Calculated properties

optB88-vdW predicts that WSnS4 (space group P3m1) has a volume of 21 Å³ per atom.

PET-OMAD-S (machine-learned potential) gives Ge3N4 (germanium nitride) (space group I-43d) a volume of 11 Å³ per atom.

r2SCAN predicts that InSc2AlN4 (space group P-4m2) (+0.75% equibiaxial strain in (001)) has an E(ε) − E(0) of 0.538 meV/atom and a mean in-plane normal stress in the tension-positive convention of 0.862 GPa.

PET-MAD-S 1.6 (machine-learned potential) predicts that Cd4HgTe5 (space group R3m) has a lowest ω_opt(Γ) (< 0 if imaginary) of 10.99 cm-1.

SevenNet-0 (machine-learned potential) predicts that LiRuN (space group P6_3mc) (+0.8% equibiaxial strain in (0001)) has an E(ε) − E(0) of 0.521 meV/atom and a mean in-plane normal stress in the tension-positive convention of 0.810 GPa.

Measurements on Mo3Ga (Pm-3n) at ambient pressure find a volume of 15.05 Å³/atom (35 K, diffraction). r2SCAN predicts that A15 Mo3Ga (space group Pm-3n) (at a pressure of 4.5 GPa) has a volume of 15 Å³ per atom.

LAK predicts that Ba3Ga3Si2VO14 (space group P321) (remark: doubtful: it includes the strain energy of another functional's geometry) has a ΔEf of -2.9 eV atom⁻¹.

PBE gives ZrTi2NbSi8 (space group Pm) (uniaxial strain ∥ [100]: -2%) a N(E) within ~0.4 eV of EF of 0.354 states/eV per atom, an E(ε) − E(0) of 3.762 meV/atom and a uniaxial stress (+ tensile, − compressive) of -4.042 GPa.

PBE gives Cs2TlNiF6 (space group Fm-3m) a ρ of 5.634 g cm⁻³, an average nearest-neighbour interatomic distance of 2.270 angstrom, a lattice parameter a of 9.118 angstrom and a mean distance d_avg of the 6 nearest atoms from the Ni site of 1.943 angstrom.

PBEsol predicts that PtNi3Ga4 (space group R3) (+1% equibiaxial strain in (0001)) has a computed Eg of 0.0 eV.

PBEsol gives Rb2PtCl4 (rubidium tetrachloroplatinate) (space group P4/mmm) (+3% strain along [110], no Poisson relaxation) an average nearest-neighbour interatomic distance of 2.609 angstrom, a shortest center-to-vertex distance in the Cl coordination polyhedron of 2.306 angstrom and a first-shell Cl bond distance (max.) of 2.307 angstrom.

EAM (force field) gives W3Ag2 (space group Fmmm) (+1.2% equibiaxial strain in (100)) an E(ε) − E(0) of 4.047 meV/atom and a mean in-plane normal stress in the tension-positive convention of 3.168 GPa.